First-principles data

* CaFe2O4-type BaDy2S4: r2SCAN+rVV10 mean on site force constant (Ba) 80 N/m, mean on site force constant (Dy) 138 N/m, mean on site force constant (S) 103 N/m
* Ag2ZnSnS4 (I-4), holes: r2SCAN + spin-orbit coupling (remark: The undoped crystal's own electrons and holes change the coefficient by 10 μV/K or more up to 10¹⁸ per cm³ at 900 K, and the second set's often at heavier doping and lower temperature too. Those values hang on the gap, and on giving electrons and holes the same relaxation time. r2SCAN usually makes a gap too narrow. HSE06 gives these bands a gap of 1.63 eV) highest power factor over relaxation time (with a coefficient of at least 100 microvolt per K, 300 K) 11 ×10¹⁰ W/(m K² s)
* CaTe3O8 (C2/c, monoclinic): DFT-HSE06 electronic permittivity 4.27, refractive index 2.07, birefringence 0.282, reflectance below the gap 0.121, electronic polarisability 20.1 Å³ per formula unit; vs experimental value: refractive index = 2.095 (carlfriesite, single crystal, at 589 nm), size of the birefringence = 0.208 (at 589 nm, difference of the sodium-light indices of Williams and Gaines)
* BiF5 (I4/m): r2SCAN+rVV10 mean phonon frequency (Bi) 148 cm-1, mean phonon frequency (F) 286 cm-1